Calculated properties

CaScP (space group I4/mmm) | r²SCAN | bare plasma frequency ω_pl 2.71 eV | r.m.s. Fermi speed 3.65 ×10⁵ m/s | resistivity–mean free path product (ρλ) 26.6 ×10⁻¹⁶ Ω m² | ω_p,min 1.21 eV | highest plasma frequency ω_p in any direction 3.20 eV | resistivity–mean free path product along the best axis 19.3 ×10⁻¹⁶ Ω m²
RbBe2InF8 (space group C2/m) | r²SCAN | distance between the nearest beryllium and fluorine atoms 1.48 angstrom | distance between the nearest indium and fluorine atoms 2.06 angstrom | distance between the nearest rubidium and fluorine atoms 2.88 angstrom
V2Ni12P7 (space group P-6) | r²SCAN | atomic volume 11 A^3/atom
TcC4H6S4 (space group C2/m) | r2SCAN+rVV10 | Tc 4d orbital occupancy per atom 5.8 | technetium 4d band centre (filled states only, valence band top at zero) -2.33 eV | C 2p orbital occupancy per atom 3.2 | H 1s orbital occupancy per atom 0.7 | hydrogen 1s band centre (filled states only, valence band top at zero) -6.25 eV | S 3p orbital occupancy per atom 4.2
LaSc2Ag (space group P4/mmm) | r²SCAN | magnetic moment 0.0 Bohr magnetons per atom
CrPdPt2 (space group P4/mmm) | r²SCAN | hyperbolic bandwidth 0.00 eV | mean interband ε″ (800–2500 nm) 50
CrMn2SbN (space group P4/mmm) | r²SCAN | bare plasma frequency ω_pl 3.21 eV | r.m.s. Fermi speed 4.30 ×10⁵ m/s | resistivity–mean free path product (ρλ) 21.9 ×10⁻¹⁶ Ω m² | ω_p,min 1.24 eV | highest plasma frequency ω_p in any direction 3.83 eV | resistivity–mean free path product along the best axis 15.4 ×10⁻¹⁶ Ω m²
beta-tellurium(VI) oxide | GW (G0W0@r2SCAN) | calculated E_g^dir 3.39 eV | quasiparticle residue at the top of the valence band 0.75 | quasiparticle weight at the conduction band minimum 0.80 | calculated band gap including spin-orbit coupling 3.37 eV | calculated spin-orbit-corrected direct band-gap energy 3.39 eV [measured: band gap = 3.25 eV (VF3-type rhombohedral (phase I, beta-TeO3), powder)]
CuPt2S4 (space group P2/m) | r2SCAN with spin–orbit coupling | r2SCAN-calculated gap including spin-orbit effects 0.33 eV
HfTi4Rh (space group C2/m) | r²SCAN | enthalpy of formation -0.3 eV atom⁻¹
Ti2V4Al3C3 (space group C2/c) | r²SCAN | second-order elastic constant C11 342 GPa | second-order elastic constant C12 95.6 GPa | second-order elastic constant C13 93.9 GPa | second-order elastic constant C22 340 GPa | second-order elastic constant C23 93.2 GPa | second-order elastic constant C33 327 GPa
Cu8Ga (space group I4/mmm) | r²SCAN | EFG V_zz (Ga) 0.48 ×10²¹ V/m² | EFG asymmetry parameter η at the Ga site 0.00 | absolute value of eQV_zz/h at the gallium nucleus 1.96 MHz | highest zero-field quadrupole resonance frequency of the Ga nuclei 0.982 MHz
Sr2CoAuN (space group P4/mmm) | r²SCAN | enthalpy of formation -0.7 eV atom⁻¹
TaNb5Mo4 (space group P4/mmm) | r²SCAN | density of electronic states at ε_F 0.75 per eV per atom
YbNi2Ge2 (space group I4/mmm) | r²SCAN | free-carrier plasma energy without interband screening 4.66 eV | lowest unscreened intraband plasma energy over electric-field directions 4.49 eV | ħω of the lowest plasmon 16.60 eV | −ε′/ε″ (633 nm) 0.30 | solar absorptivity of the opaque material 40 % | daylight transmission at 10 nm thickness 45 %
RbAsSeO6 (space group P312) | r2SCAN shifted to the HSE06 gap | n(E ⊥ c) at 589 nm 1.80 | refractive index n_c at 589 nm 1.71
Rb2WF7 (space group Pmn21) | HSE06 | max abs(m) in W atomic spheres 0.47 μ_B
K3Ba2PaO6 (space group C2/m) | r2SCAN shifted to the HSE06 gap | refractive index at 589 nm normal to the ab plane 1.78 | real part of the refractive index for E ∥ a at 589 nm 1.84 | refractive index n_b at 589 nm 1.85
K3Cd2Cl2F5 (space group I4/mmm) | r²SCAN | distance between the nearest cadmium and fluorine atoms 2.19 angstrom | distance between the nearest cadmium and chlorine atoms 2.55 angstrom | distance between the nearest potassium and fluorine atoms 2.98 angstrom
L10 CoNi | r²SCAN | Co 3d partial density of states at the Fermi level per eV per Co atom 0.65 | Ni 3d partial density of states at the Fermi level per eV per Ni atom 0.41
BaIn2As2 (space group R-3m) | r2SCAN+rVV10 | absorption cross section per unit volume of a small sphere in water from 400 to 700 nm 6.8 μm²/μm³ | absorption cross section per unit volume of a small sphere in water from 700 to 1350 nm 1.0 μm²/μm³
Ca4Ag2In (space group P63/mmc) | r²SCAN | EFG V_zz (Ag) 6.79 ×10²¹ V/m² | EFG asymmetry parameter η at the Ag site 0.00 | EFG V_zz (In) 15.6 ×10²¹ V/m² | EFG asymmetry parameter η at the In site 0.00 | absolute value of eQV_zz/h at the indium nucleus 292 MHz | highest zero-field quadrupole resonance frequency of the In nuclei 48.7 MHz
YRh4Al3 (space group R-3m) | r²SCAN | imaginary dielectric function ε_2 (interband only) at 0.5 eV 22 | imaginary dielectric function ε_2 (interband only) at 0.75 eV 24 | imaginary dielectric function ε_2 (interband only) at 1 eV 31 | imaginary dielectric function ε_2 (interband only) at 1.25 eV 34 | imaginary dielectric function ε_2 (interband only) at 1.5 eV 27 | imaginary dielectric function ε_2 (interband only) at 2 eV 17
Na2ScPaS4 (space group P2/m) | r²SCAN | density of electronic states at ε_F 0.40 per eV per atom